Calculated properties

[TASK] B11Li6O22Rb5 (space group #5), geometry optimized with r2SCAN: calculated electronic band gap = 7.4 eV
[HSEsol] Al14Ca12O33 (space group #82): calculated electronic band gap = 3.3 eV [experiment: Al14Ca12O33 (I-43d): band gap 7.0 eV (stoichiometric insulating C12A7, approximate)]
[LC-ωPBE] Cs2Ge3S8Zn (space group #14), at the r2SCAN+rVV10 geometry (remark: it relaxed far from the starting structure): calculated electronic band gap = 8.3 eV [experiment: Cs2Ge3S8Zn (phase not stated): band gap 3.32 eV]
[r2SCAN0] Mn2Mo3O8 (space group P63mc), on the r2SCAN+U structure: calculated electronic band gap = 3.6 eV
[r2SCAN0] cubic BH4Rb (space group #216): calculated electronic band gap = 8.3 eV
[r2SCAN0] tetragonal Br5CsPb2 (space group #140): calculated electronic band gap = 4.9 eV [experiment: optical gap 3.4 eV (tetragonal layered, single crystal, UV-vis absorption)]
[LC-ωPBE] TiS3 (space group P21/m), on the r2SCAN+rVV10 structure: calculated electronic band gap = 5.8 eV [experiment: band gap 1.3 eV]
[BLYP] brownmillerite Ca2Fe2O5: calculated electronic band gap = 0.3 eV
[LC-ωPBE] α-Bi2O3 (space group #14), geometry optimized with r2SCAN: calculated electronic band gap = 8.1 eV [experiment: band gap 2.85 eV (α, monoclinic)]
[PBEsol with its own U and V] marcasite-type OsP2, geometry optimized with r2SCAN: calculated electronic band gap = 0.8 eV [experiment: band gap 1.13 eV (powder, 298 K, diffuse reflectance)]
[r2SCAN0] CaP2Zn2 (space group #164): calculated electronic band gap = 2.4 eV
[r2SCAN0] Se3Zr (space group #11), at the r2SCAN+rVV10 geometry: calculated electronic band gap = 1.9 eV [experiment: optical gap 1.1 eV (for indirect transitions, at room temperature, from a Tauc plot of absorption, on a single crystal)]